Compound	Symmetry	System	Theory	Remark	Result	observed
Ga4AlP4As	I-4m2	-	LDA	-	computed widest gap near the Fermi level 1.340 eV; computed gap between filled and empty levels 1.340 eV	-
PbCdSe2	R3m	Sb substituting for Se (3-fold site), 1 in 14	DD-RSH-CAM	doubtful	computed widest gap near the Fermi level 0.511 eV; computed gap between filled and empty levels 0.511 eV	-
rhombohedral W4MoS10	No. 160	I atom occupying a S lattice site (IS) (site 5 of 10), on 1 of 30 sublattice sites	optPBE-vdW	-	computed widest gap near the Fermi level 0.348 eV; computed gap between filled and empty levels 0.000 eV	-
β-tellurium(VI) oxide	-	Pt atom occupying a Te lattice site (PtTe), on 1 of 8 sublattice sites	HSE06	-	computed widest gap near the Fermi level 1.077 eV; computed gap between filled and empty levels 0.000 eV; net spin moment of the cell 2 μB; largest spin moment on one atom 0.574 μB	undoped TeO3 (VF3-type rhombohedral (phase I, beta-TeO3), R-3c): band gap = 3.25 eV (powder)
monoclinic Na2ScCrO4	No. 10	Sn atom occupying a Cr lattice site (SnCr), on 1 of 4 sublattice sites	HSE06	-	computed widest gap near the Fermi level 2.783 eV; computed gap between filled and empty levels 0.854 eV; net spin moment of the cell 8 μB; largest spin moment on one atom 2.882 μB	-
triclinic Al7P4As3	No. 1	neutral native P interstitial (P_i), supercell of 28 atoms	SCAN+rVV10	doubtful	computed widest gap near the Fermi level 0.474 eV	-
tetragonal Ba4Hf3O10	No. 139	-	r2SCANh	-	computed widest gap near the Fermi level 5.021 eV; computed gap between filled and empty levels 5.021 eV	-
trigonal AcHgO6I	No. 149	-	mBEEF	-	computed widest gap near the Fermi level 2.020 eV; computed gap between filled and empty levels 2.020 eV	-
orthorhombic Ga4Al3P4As3	No. 44	neutral vacancy on the Ga sublattice (VGa) (site 3 of 4), supercell of 28 atoms	HSE06	-	computed widest gap near the Fermi level 1.066 eV; computed gap between filled and empty levels 0.000 eV	-
CdSn3Zn2O6	Pm	S substituting for O (site 3 of 6), 1 in 12	GW (G0W0 from r2SCAN)	-	computed widest gap near the Fermi level 0.959 eV; computed gap between filled and empty levels 0.959 eV	-
CdZnSeTe	R3m	neutral Zn-on-Te antisite, 28-atom cell	PBEsol	doubtful	computed widest gap near the Fermi level 0.317 eV	-
orthorhombic K2SiP2	No. 72	In atom occupying a Si lattice site (InSi), on 1 of 6 sublattice sites	HSE06	doubtful: the k-mesh, or the interpolation on it, may be too coarse	computed widest gap near the Fermi level 1.980 eV	-
Pb4Sn3Se7	C2/m	-	HSE06	-	computed widest gap near the Fermi level 0.272 eV; computed gap between filled and empty levels 0.272 eV	-
monoclinic Al5As2Sb3	No. 8	-	HSE06	-	computed widest gap near the Fermi level 1.667 eV; computed gap between filled and empty levels 1.667 eV	-
orthorhombic strontium thioaluminate (SrAl2S4)	No. 66	neutral vacancy on the Sr sublattice (VSr), supercell of 28 atoms	RS-DDH	-	computed widest gap near the Fermi level 3.885 eV; computed gap between filled and empty levels 1.349 eV; net spin moment of the cell 2 μB; largest spin moment on one atom 0.547 μB	-
rhombohedral manganese monoxide (MnO)	No. 166	ε_biaxial = -3.6%, strain plane (0001)	LDA	-	computed widest gap near the Fermi level 0.996 eV; computed gap between filled and empty levels 0.996 eV	unstrained MnO (Fm-3m): band gap = 3.7 eV